Computed values

HfSi₂C₃ (space group No. 186), constrained to the TiSi₂C₃ lattice by GGA-PBE (remark: without LO-TO splitting) => highest phonon wavenumber at q = 0 (without LO–TO splitting) 943 1/cm
ordered Hg₀.₂₅Zn₀.₇₅S (space group No. 115), +2.4% (001) biaxial strain by GGA-PBEsol (remark: without LO-TO splitting) => highest phonon wavenumber at q = 0 (without LO–TO splitting) 306 1/cm
ordered Si₀.₅Ge₀.₅ (space group No. 11), -1% (001) biaxial strain by GGA-PBEsol (remark: without LO-TO splitting) => highest phonon wavenumber at q = 0 (without LO–TO splitting) 490 1/cm; vs experiment: Si0.5Ge0.5 (diamond-type random alloy, Fd-3m): highest zone-centre phonon = 490 cm⁻¹ (film, 300 K, Raman scattering)
rocksalt lanthanum monoselenide (space group No. 225), at 1.5 GPa by PET-OMat-S (machine-learned potential) (remark: without LO-TO splitting) => highest phonon wavenumber at q = 0 (without LO–TO splitting) 182 1/cm
ordered In₀.₅Ga₀.₅Sb (space group No. 156) by MACE-MPA-0 (machine-learned potential) (remark: without LO-TO splitting) => highest phonon wavenumber at q = 0 (without LO–TO splitting) 194 1/cm
SrAl₂TiO₆ (space group No. 155) by SevenNet-0 (machine-learned potential) (remark: without LO-TO splitting) => highest phonon wavenumber at q = 0 (without LO–TO splitting) 827 1/cm
La2GeSiO7 (space group Cm) by r²SCAN (remark: without LO-TO splitting) => highest phonon wavenumber at q = 0 (without LO–TO splitting) 969 1/cm
ordered Ba₀.₅Ca₀.₅ZrO₃ (space group No. 38) by GGA-PBEsol (remark: without LO-TO splitting) => highest phonon wavenumber at q = 0 (without LO–TO splitting) 767 1/cm
zinc-blende AlP (space group F-43m), -1.5% uniaxial strain along [001] by GGA-PBEsol (remark: without LO-TO splitting) => highest phonon wavenumber at q = 0 (without LO–TO splitting) 438 1/cm; vs experiment: unstrained AlP (zincblende, F-43m): zone-centre TO phonon = 54.5 meV
Cd2ZnS3 (space group Imm2), at 6 GPa by r2SCAN+D4 (remark: without LO-TO splitting) => highest phonon wavenumber at q = 0 (without LO–TO splitting) 359 1/cm
cadmium(II) chloride (space group No. 166), sheared by +1.5% between the [0001] and [11̄00] axes by PBE+D3(BJ) (remark: without LO-TO splitting) => highest phonon wavenumber at q = 0 (without LO–TO splitting) 224 1/cm
MgZnO2 (space group P3m1), -0.8% uniaxial strain along [11-20] by GGA-PBE (remark: without LO-TO splitting) => highest phonon wavenumber at q = 0 (without LO–TO splitting) 518 1/cm